According to r2SCAN, monoclinic TaCsAs2O8 (C2/m, #12) has an electron effective mass of 1.02 mₑ.
At the HSE06 level, trigonal PtNiAl3 (P3m1, #156) shows an elastic constant C33 of 326.7 GPa, an elastic constant C44 of 87.27 GPa, a Poisson's ratio (Hill) of 0.264, a longitudinal acoustic velocity (polycrystalline average) of 5.945 km s⁻¹, a transverse wave speed cT in a polycrystalline solid of 3.368 km s⁻¹ and a θD^el of 454.4 K.
According to BEEF-vdW, Nb3VSe10 (Pm) has an atomic volume of 28.4 Å3/atom.
At the HSE06 level, monoclinic ZrTiO4 (C2/m, #12) (under uniaxial strain of -3% in the [001] direction) shows a computed band gap Eg of 4.74 eV. When unstrained ZrTiO4 (alloy, Pbcn) is measured, the band gap is 3.65 eV (diffuse reflectance at room temperature).
At the SevenNet-0+D3(BJ) (machine-learned potential) level, triclinic C9Cl5N (P-1, #2) (remark: without LO-TO splitting) shows an ω_max(Γ) of 2123 cm^-1.
According to PBEsol, rhombohedral Al2Ta5C3 (R-3m, #166) has an electronic DOS in a window of about ±0.2 eV centered on the Fermi energy of 0.201 states/eV per atom.
At the WC level, monoclinic Be2ZnS3 (Cc, #9) shows a computed direct band gap of 3.196 eV.
According to LDA, tetragonal HgLiTlTe2 (I-4m2, #119) (remark: doubtful) has an average ε∞ of 14.88 and a mean long-wavelength refractive index of 3.857.
At the HSE06 level, tetragonal Al8Fe4Hf (I4/mmm, #139) (at a pressure of 5 GPa) shows an electronic DOS in a window of about ±0.4 eV centered on the Fermi energy of 0.319 states/eV per atom, a spin polarization ratio near the Fermi energy of -21.64 % and a largest on-site spin moment of 2.497 μB.
According to PET-MAD-S 1.6 (machine-learned potential), orthorhombic PbCdNa2 (Cmcm, #63) has an atomic volume of 29.3 Å3/atom. Experimentally, PbCdNa2 (F-43m) has a volume of 25.22 Å³/atom (diffraction).
According to vdW-DF, tetragonal Cu2PtMn (P4/mmm, #123) (at a pressure of 7.5 GPa) has an electronic DOS in a window of about ±0.2 eV centered on the Fermi energy of 0.342 states/eV per atom, an avg. Fermi velocity vF of 5.018 10⁵ m/s, a spin polarization ratio near the Fermi energy of -39.08 % and a largest on-site spin moment of 3.908 μB.
At the PBEsol level, Co3Zn2Pb (P-3m1) shows an atomic volume of 12.9 Å3/atom.
According to rev-vdW-DF2, Nb2SSe3 (P3m1) has a lowest optical-branch frequency at the BZ center (negative for an imaginary mode) of 17.89 cm^-1.
At the r2SCAN level, tetragonal calcium titanate (I4/mcm, #140) (under uniaxial strain of -2.25% in the [001] direction) shows an atomic volume of 11.2 Å3/atom. Experiment gives unstrained CaTiO3 (I4/mcm) a volume of 11.76 Å³/atom (298 K, diffraction).
At the PBEsol level, tetragonal PtBaK2O4 (I-4m2, #119) ((001) biaxial strain, ε = +1%) shows a computed band gap Eg of 0.00 eV.
According to PBEsol, trigonal MgTlSbBr6 (P-31m, #162) (remark: doubtful: it relaxed to a cell whose proportions differ from the given one's by over 8%) has a formation energy of -1.06 eV atom⁻¹.
According to MACE-MPA-0 (machine-learned potential), orthorhombic lithium uranate (Li2UO4) (Cmmm, #65) (remark: doubtful: it relaxed to a cell whose proportions differ from the given one's by over 8%; without LO-TO splitting) has an ω_max(Γ) of 684 cm^-1.
According to r²SCAN+D3(BJ), orthorhombic silver(II) fluoride (AgF2) (Cmce, #64) ((010) biaxial strain, ε = +0.5%) has a unit-cell parameter a of 5.711 Å, a cell length b of 5.596 Å, a c-axis length of 5.219 Å, a mass per unit volume of 5.808 g/cm3, a mean distance to the closest neighbouring atom of 2.084 Å and a shortest Ag–neighbor distance in the first coordination shell of 2.084 Å. In the lab, unstrained AgF2 (Pbca) shows a density of 5.942 g/cm³ (293 K).
According to r2SCAN, tetragonal strontium stannate (I4/mcm, #140) (uniaxially strained by -3.6% along [110], zero transverse strain) has a computed band gap Eg of 2.96 eV. Experimentally, unstrained SrSnO3 (orthorhombic perovskite, Pnma) has a band gap of 4.27 eV (indirect).
According to HSE06, hexagonal AlAu2Zr (P63/mmc, #194) ((0001) biaxial strain, ε = -1.6%) has a computed band gap Eg of 0.00 eV.
According to r2SCAN, rhombohedral RuFeK2O6 (R3m, #160) (uniaxially strained by -1.5% along [0001], zero transverse strain) has a mean distance to the closest neighbouring atom of 2.063 Å, a shortest Fe–neighbor distance in the first coordination shell of 1.876 Å and a d_max from Fe to its first coordination shell of 1.878 Å.
At the r²SCAN+D3(BJ) level, bromoform (CHBr3) (P63, #173) (at a pressure of 2 GPa) shows an electron effective mass of 2.86 mₑ.
According to PBEsol, rhombohedral CrTa3Zr2 (R-3m, #166) (with the lattice vectors of Zr2V3Cr) has an electronic DOS in a window of about ±0.2 eV centered on the Fermi energy of 1.186 states/eV per atom.
According to BEEF-vdW, Ag4Ga4SeSTe6 (Pm) (on the lattice of In4Ga4SeSTe6) has an electronic DOS in a window of about ±0.4 eV centered on the Fermi energy of 0.316 states/eV per atom.